Calculated properties

| Compound | Space group | System | experiment | Method | Remark | Result |
|---|---|---|---|---|---|---|
| HfPtZnCu | I4̄m2 | - | - | DFT-PBEsol | - | density of states N(E) averaged over approximately EF ± 0.2 eV 0.463 states/eV per atom; average Fermi velocity 4.532 10⁵ m/s; Voigt–Reuss–Hill shear modulus 22.03 GPa; Young's modulus (Voigt–Reuss–Hill average) 63.35 GPa; elastic stiffness c11 175.8 GPa; elastic stiffness c12 174.4 GPa |
| InGaTe | P3m1 | -1% axial strain in the [0001] direction | - | DFT-PBEsol | - | density of states N(E) averaged over approximately EF ± 0.2 eV 0.335 states/eV per atom; average Fermi velocity 8.382 10⁵ m/s; strain energy Es 0.186 meV/atom; longitudinal stress in uniaxial tension (+) or compression (−) -0.192 GPa |
| Mo₃SSe₃Te₂ | P3m1 | lattice fixed to that of Zr₃SSe₃Te₂ | - | r2SCAN+SOC | doubtful: the run may have ended in a false, metastable or unconverged electronic or spin state | density of states N(E) averaged over approximately EF ± 0.2 eV 0.789 states/eV per atom; maximum spin magnetic moment on a single atom 0.196 μ_B; maximum on-site orbital magnetic moment (absolute value) 0.028 μ_B |
| RuSF | P3m1 | - | - | r2SCAN+rVV10+SOC | - | density of states N(E) averaged over approximately EF ± 0.2 eV 0.453 states/eV per atom; maximum spin magnetic moment on a single atom 0.629 μ_B; maximum on-site orbital magnetic moment (absolute value) 0.014 μ_B |
| Sr₂Pt₂Al | Immm | lattice fixed to that of Sr₂Pt₂Sn | - | OFR2 | - | density of states N(E) averaged over approximately EF ± 0.2 eV 0.448 states/eV per atom |
| CuAgZn₂ | Fm3̄m | - | - | DFT-PBEsol | - | density of states N(E) averaged over approximately EF ± 0.2 eV 0.241 states/eV per atom; average Fermi velocity 13.94 10⁵ m/s; Voigt–Reuss–Hill shear modulus 24.20 GPa; Young's modulus (Voigt–Reuss–Hill average) 68.19 GPa; elastic stiffness c11 128.5 GPa; elastic stiffness c12 123.0 GPa |
| ordered Cd₀.₄Zn₀.₆ | P3̄m1 | lattice fixed to that of Au₂Zn₃ | - | SOGGA | - | density of states N(E) averaged over approximately EF ± 0.2 eV 0.229 states/eV per atom |
| Fe₅Ga | C2/m | +2.4% axial strain in the [010] direction | - | DFT-PBEsol | - | density of states N(E) averaged over approximately EF ± 0.2 eV 0.630 states/eV per atom; spin polarisation in the vicinity of the Fermi level 7.92 %; maximum spin magnetic moment on a single atom 2.299 μ_B; strain energy Es 4.509 meV/atom; longitudinal stress in uniaxial tension (+) or compression (−) 5.489 GPa |
| Mn₂FeSi | F4̄3m | lattice fixed to that of Mn₂FeGe | - | DFT (r2SCAN) | - | density of states N(E) averaged over approximately EF ± 0.2 eV 0.605 states/eV per atom; average Fermi velocity 3.425 10⁵ m/s; spin polarisation in the vicinity of the Fermi level 1.85 %; maximum spin magnetic moment on a single atom 3.407 μ_B |
| CaCu3Si | I4mm | - | - | r2SCAN+SOC | - | density of states N(E) averaged over approximately EF ± 0.2 eV 0.406 states/eV per atom |
| MoRh | Cmmm | lattice fixed to that of VRh | - | hybrid DFT (HSE06) | - | density of states N(E) averaged over approximately EF ± 0.2 eV 0.591 states/eV per atom; average Fermi velocity 4.454 10⁵ m/s |
| MoNbNi | Ima2 | - | - | DFT (r2SCAN) | - | density of states N(E) averaged over approximately EF ± 0.2 eV 0.869 states/eV per atom; ħω_p (directional average) 3.512 eV; direction-averaged ρλ 12.14 10⁻¹⁶ Ω m² |
| SnSiAs2 | I-42d | - | - | DFT (LDA) | - | density of states N(E) averaged over approximately EF ± 0.2 eV 0.126 states/eV per atom |
| HfTaNb | Imma | lattice fixed to that of HfTaW | - | DFT (r2SCAN) | - | density of states N(E) averaged over approximately EF ± 0.2 eV 1.722 states/eV per atom; ħω_p (directional average) 4.291 eV; direction-averaged ρλ 7.997 10⁻¹⁶ Ω m² |
| TaPd₆Sb | P4/mmm | - | - | r2SCAN+SOC | - | density of states N(E) averaged over approximately EF ± 0.2 eV 0.461 states/eV per atom |
| Ag4IrCu | I422 | on the lattice of Mg4IrCu | - | DFT (r2SCAN) | - | density of states N(E) averaged over approximately EF ± 0.2 eV 0.424 states/eV per atom; ħω_p (directional average) 3.542 eV; Drude plasma frequency for light polarized in the basal plane 3.437 eV; Drude ħω_p (c-axis component) 3.745 eV; direction-averaged ρλ 21.17 10⁻¹⁶ Ω m²; in-plane ρ0 × λ (⊥ c) 22.62 10⁻¹⁶ Ω m² |
| VIrO₄ | Cmmm | lattice fixed to that of RuIrO₄ | - | DFT (r2SCAN) | - | density of states N(E) averaged over approximately EF ± 0.2 eV 0.497 states/eV per atom; spin polarisation in the vicinity of the Fermi level 32.11 %; maximum spin magnetic moment on a single atom 0.935 μ_B |
| YCuZn₅ | P4/mmm | - | - | r2SCAN+rVV10+SOC | - | density of states N(E) averaged over approximately EF ± 0.2 eV 0.459 states/eV per atom |
| Pb₅C₃Ge₂ | I4̄m2 | - | - | HISS | doubtful | density of states N(E) averaged over approximately EF ± 0.2 eV 0.162 states/eV per atom |
| Lu₂SiSe | P4/mmm | - | - | DFT (r2SCAN) | - | density of states N(E) averaged over approximately EF ± 0.2 eV 0.172 states/eV per atom; average Fermi velocity 5.981 10⁵ m/s; ħω_p (directional average) 3.031 eV; Drude plasma frequency for light polarized in the basal plane 2.993 eV; Drude ħω_p (c-axis component) 3.105 eV; direction-averaged ρλ 36.49 10⁻¹⁶ Ω m² |
| BaPdCdGa | R3m | -2% uniaxial strain along [0001] | - | optB86b-vdW | - | density of states N(E) averaged over approximately EF ± 0.2 eV 0.639 states/eV per atom; average Fermi velocity 4.500 10⁵ m/s |
| CaTiPt₂Sn | I4̄m2 | lattice fixed to that of CaTiPt₂Al | - | r2SCAN+SOC | - | density of states N(E) averaged over approximately EF ± 0.2 eV 0.629 states/eV per atom |
| La₂AgAl₇ | P4mm | - | - | DFT (LDA) | doubtful: the average over energy may be far from the value at the Fermi level itself, and can even change the other way | density of states N(E) averaged over approximately EF ± 0.2 eV 0.380 states/eV per atom |
| Co2FeAl | Fm-3m | -3% biaxial strain in the (001) plane | CoFe0.5Al0.5 (Pm-3m): ordered moment = 2.68 μB (film, 10 nm, for Fe, 300 K, XMCD sum rules) | LDA (VWN) | - | density of states N(E) averaged over approximately EF ± 0.2 eV 0.541 states/eV per atom; average Fermi velocity 3.506 10⁵ m/s; spin polarisation in the vicinity of the Fermi level -16.61 %; maximum spin magnetic moment on a single atom 2.617 μ_B |